| formula | space group | functional | shear modulus G [GPa] | Young's modulus E [GPa] | experiment |
|---|---|---|---|---|---|
| Sc₆HfSe₈ | Fm3̄m | DFT-r2SCAN | 46 | 116 | - |
| Na₇O₂(PO₄) | Pna2₁ | DFT-r2SCAN | 23 | 59 | - |
| Mn₄Co₄Rh₄SnSb₃ | P4/mmm | DFT-r2SCAN | 78 | 205 | - |
| RhCu₃H | P6₃mc | DFT-r2SCAN | 56 | 152 | - |
| Be3TeSe2 | Cmc21 | r2SCAN+rVV10 | 51 | 124 | - |
| Ni6Pb3As5 | P-3m1 | DFT-r2SCAN | 20 | 56 | - |
| Ti₅O₆ | Cc | r2SCAN+U | 89 | 225 | - |
| RbZr₅ON₅ | P2₁/m | DFT-r2SCAN | 87 | 224 | - |
| LiLa₂CuO₂Te₂ | P4̄m2 | DFT-r2SCAN | 37 | 93 | - |
| iron monosilicide | P6/mmm | DFT-r2SCAN | 99 | 244 | FeSi (P213): shear modulus 116.5 GPa (ultrasonic interferometry with synchrotron X-rays), Young's modulus 310 GPa |
| NiPdCuIn | Pmmm | DFT-r2SCAN | 63 | 167 | - |
| MgBe₃O₄ | I4̄2m | DFT-r2SCAN | 107 | 270 | - |
| CsZr3CoP2S2 | R-3m | DFT-PBEsol | 54 | 138 | - |
| Mo5ReSi2 | P4mm | DFT-PBEsol | 142 | 363 | - |
| CdZn2Sn3N6 | I-4 | r2SCAN+rVV10 | 60 | 158 | - |
| CsLaPd₄Si₄ | P4/mmm | DFT-r2SCAN | 24 | 60 | - |
| Co3SeS | R3 | DFT-r2SCAN | 40 | 102 | - |
| YFeAl₂ | Cmcm | DFT-r2SCAN | 51 | 129 | - |
| Ba₇Ta₈O₂₄ | Pm3̄m | DFT-r2SCAN | 108 | 274 | - |
| BaHfBi | I4/mmm | r2SCAN+rVV10 | 15 | 37 | - |
| Ba₄Fe₃Cr(SO₄)₈ | P1̄ | r2SCAN+U | 28 | 68 | - |
| MgNb₂O₄ | Cc | DFT-r2SCAN | 99 | 250 | - |
| Tl₂₃Cu₈MoBr₄₈ | P1̄ | r2SCAN+U+rVV10 | 9 | 24 | - |
| CsRb3MgI6 | R-3c | r2SCAN+rVV10 | 6 | 16 | - |
| Na₂Nb₆C₃O₆ | P6₃/mcm | DFT-r2SCAN | 71 | 181 | - |
| selenium dioxide | Pna2₁ | r2SCAN+rVV10 | 16 | 38 | - |
| PbAl₄O₈ | C2/m | DFT-r2SCAN | 83 | 212 | - |
| Rb₄NaTiWO₃F₉ | Pm | DFT-r2SCAN | 16 | 42 | - |
| HgZnGa₃As₃Se₂ | R3m | r2SCAN+rVV10 | 34 | 88 | - |
| Ti₂WRu₅B₂ | P4/mbm | DFT-r2SCAN | 155 | 394 | - |
| antimony sulfochloride | R3m | r2SCAN+rVV10 | 12 | 31 | - |
| Ba4TcO6 | R-3c | DFT-r2SCAN | 41 | 106 | - |